DFT results

[r²SCAN] Co4Ge5 [P-4c2]: average volume per atom = 13.7 Å³/atom
[r²SCAN] Mg4Rh6PtAs6 [Im-3m, no. 229]: average volume per atom = 15.8 Å³/atom
[r²SCAN] Mg3Pd [P63/mmc]: average volume per atom = 19.4 Å³/atom; vs expt.: Mg3Pd (P63cm): volume 19.39 Å³/atom (293 K, diffraction)
[r²SCAN] zinc metaborate [I-4, no. 82]: average volume per atom = 8.3 Å³/atom
[optB86b-vdW] rubidium auride [Cmcm, no. 63]: average volume per atom = 35.0 Å³/atom; vs expt.: RbAu (Pm-3m): volume 34.41 Å³/atom (293 K, diffraction)
[r²SCAN] La23MoO26(O2)11 [Pm, no. 6]: average volume per atom = 15.4 Å³/atom
[r²SCAN] CaSc2Te4 [Pnma, no. 62]: average volume per atom = 30.1 Å³/atom
[r²SCAN] MgTa2N [P6_3/mmc, no. 194]: average volume per atom = 15.0 Å³/atom
[r2SCAN+rVV10] olivine-type Mg2SnS4: average volume per atom = 21.5 Å³/atom
[r²SCAN] Ba2Ni2Sn3Sb [Pmma, no. 51]: average volume per atom = 26.3 Å³/atom
[r²SCAN] Ac2Si2Se7 [P2_1/c, no. 14]: average volume per atom = 30.3 Å³/atom
[r²SCAN] Y3Ir3Al [Cmcm, no. 63]: average volume per atom = 20.6 Å³/atom